formula & symmetry & system & theory & calculated widest DOS gap near the Fermi level EF [eV] & calculated energy separation between the highest filled and lowest empty states [eV] & expt. \\
\hline
magnesium germanium phosphide & P4̄m2, no. 115 & - & r2SCAN & 0.572 & 0.572 & MgGeP2 (sphalerite, F-43m): band gap 2.0 eV \\
YSc₄InN₆ & P3̄m1, no. 164 & - & HISS & 1.872 & 1.872 & - \\
ordered AlP₀.₇₅As₀.₂₅ & P4̄m2, no. 115 & tin atom occupying an aluminum lattice site (next to 4 P), 1 in every 16 substituted & HSE06 & 2.015 & 0.000 & - \\
Al₃B₂P₄As & Cm, no. 8 & - & HSE06 & 1.224 & 1.224 & - \\
Cd₃Hg₃SeTe₅ & Pmm2, no. 25 & - & TPSSh & 0.511 & 0.511 & - \\
Zn7S6Te & P1 & - & HSE06 & 2.022 & 2.022 & - \\
α-nickel molybdate & C2/m, no. 12 & - & LDA+U & 2.359 & 2.359 & band gap 2.35 eV (monoclinic alpha-NiMoO4, powder, UV-Vis absorption) \\
Ga4NP2As & P-4m2 & - & PBEsol & 0.239 & 0.239 & - \\